Computed values

According to GGA-PBE, NiPt (P4/mmm) (on the lattice of NiFe) (remark: doubtful) has a net magnetic moment μ of 0.27 μB/atom. As measured, unstrained Ni0.5Pt0.5 (alloy, Fm-3m) has a saturation moment per atom of 0.22 μB (average moment per atom).